Calculated properties

ScLiZnAl in F-43m; DFT (PBEsol); elastic constant C44: 67.38 GPa; Poisson's ratio (Hill): 0.225; aggregate compressional wave velocity VP: 6.079 km s⁻¹; shear sound speed (polycrystalline): 3.620 km s⁻¹; Debye temperature (elastic): 475.7 K
CdGa4Bi4Te in R3m, +3% biaxial strain parallel to (11-20), zero out-of-plane strain; DFT (PBEsol); elastic strain energy: 16.47 meV/atom; average of the two in-plane principal stresses (tension taken as positive): 2.513 GPa
Sc2AgGa3 in P3m1; r2SCAN meta-GGA; enthalpy of formation: -0.57 eV per atom
SrH2PbO2BrCl in Cm, uniaxial strain ε = +2% along [100]; HSE06 hybrid DFT; computed smallest direct gap: 4.396 eV
CsAgO2 in Pmmm; r2SCAN meta-GGA; enthalpy of formation: -0.71 eV per atom
TaAgZnIn in P4mm, constrained to the ZrAgZnIn lattice; r2SCAN meta-GGA; mean density of states in a window of roughly ±0.2 eV centred on EF: 0.324 states/eV per atom; ⟨vF⟩: 5.380 10⁵ m/s
Y2NO in R-3m, constrained to the Sc2NO lattice; DFT (PBEsol); resistivity–mean free path product in the basal plane: 10.64 10⁻¹⁶ Ω m²; ρ × λ parallel to the c axis: 10.28 10⁻¹⁶ Ω m²
lithium peroxide in P42/mnm, uniaxial strain ε = +1.6% along [100]; DFT (PBEsol); elastic strain energy: -0.019 meV/atom; applied uniaxial stress (σ > 0 for tension): -0.050 GPa
PbSn3Se2S2 in Cmmm; WC; highest phonon frequency at q = 0 for the cell used in the calculation: 208.4 1/cm
ordered Mg0.4Zn0.6S0.4Se0.2Te0.4 in Cm; DFT (PBEsol) (remark: doubtful); mean electronic dielectric constant ε∞: 6.542; direction-averaged n(0): 2.558
ordered SrAl0.5In1.5 in Cm; HSE06 hybrid DFT; mean density of states in a window of roughly ±0.2 eV centred on EF: 0.247 states/eV per atom
Hf3SnH in Pm-3m; DFT (PBEsol); Drude plasma energy ħω_p averaged over directions: 3.622 eV; orientation-averaged ρλ product: 11.93 10⁻¹⁶ Ω m²; Poisson's ratio (Hill): 0.383
Hf2PdN in R3m; r2SCAN meta-GGA; atomic volume: 15.1 Å^3/atom
Au2InSn3 in P-4m2; optB88-vdW; enthalpy of formation: -0.14 eV per atom
Nb3Ru in P4/mmm; r2SCAN meta-GGA; intrinsic resistivity at 300 K: 8.6 micro-ohm cm
Ti2TaWN2 in P4mm; DFT (PBEsol) (remark: without LO-TO splitting); highest optical phonon frequency at Γ: 588 1/cm
ordered Zn0.5Cd0.5S0.5Se0.5 in Cm; r2SCAN meta-GGA; shortest Se–neighbor distance in the first coordination shell: 2.460 Å; maximum first-shell Se–neighbour separation r_max: 2.659 Å
ordered Cs0.5Na0.5H in R3m; PBEsol+D4; electron band mass: 0.40 m0
ordered In0.5Al0.5P0.5Sb0.5 in Cm; PET-OMAD-S (machine-learned potential); Debye temperature (elastic): 269.7 K
strontium orthosilicate in I4/mmm; r2SCAN meta-GGA; static dielectric constant ε0: 17.4
Ba3SeTe2 in P-3m1; DD-PBE0; computed smallest direct gap: 2.933 eV
BeTe in P42/mnm, +2% uniaxial strain along [110]; DFT (PBEsol); lowest optical-branch frequency at the BZ center (negative for an imaginary mode): 24.59 1/cm; mean electronic dielectric constant ε∞: 7.137; direction-averaged n(0): 2.671 [observed: unstrained BeTe (F-43m): refractive index 2.65 (at 589 nm); unstrained BeTe (zinc blende, F-43m): electronic permittivity 7 (298 K, infrared reflection)]
Au2In2B in Immm, constrained to the Ir2In2B lattice; DFT-LDA; mean density of states in a window of roughly ±0.2 eV centred on EF: 0.366 states/eV per atom
AgSn2 in Fm-3m; OFR2; enthalpy of formation: 0.08 eV per atom
ordered InAs0.5Sb0.5 in C2/m; HSE06 hybrid DFT; computed energy band gap: 0.00 eV [observed: InAs0.5Sb0.5 (alloy, zinc blende, F-43m): band gap 0.11 eV (film, 5 K, magneto-infrared transmission)]
NaTlBa2Br6 in R3; DFT (PBEsol); lowest optical-branch frequency at the BZ center (negative for an imaginary mode): 33.07 1/cm; mean electronic dielectric constant ε∞: 3.247; direction-averaged n(0): 1.802; optical birefringence (extraordinary minus ordinary): -0.024
ordered Sc2S0.5Se2.5 in C2/m; DFT (PBEsol); enthalpy of formation: -1.69 eV per atom
MoPdSe4 in P21/c; r2SCAN meta-GGA; enthalpy of formation: -0.32 eV per atom
Nb2TiC3 in Immm; HSE06 hybrid DFT (remark: without LO-TO splitting); highest optical phonon frequency at Γ: 661 1/cm
RbCd4P2Bi in R-3m; MACE-MPA-0 (machine-learned potential); atomic volume: 28.6 Å^3/atom
GeSi8C in R3m, under biaxial strain of +1% in the (10-10) plane; TM; mean density of states in a window of roughly ±0.2 eV centred on EF: 0.070 states/eV per atom
GeSn2Se6 in C2/m; r²SCAN+D3(BJ); enthalpy of formation: -0.34 eV per atom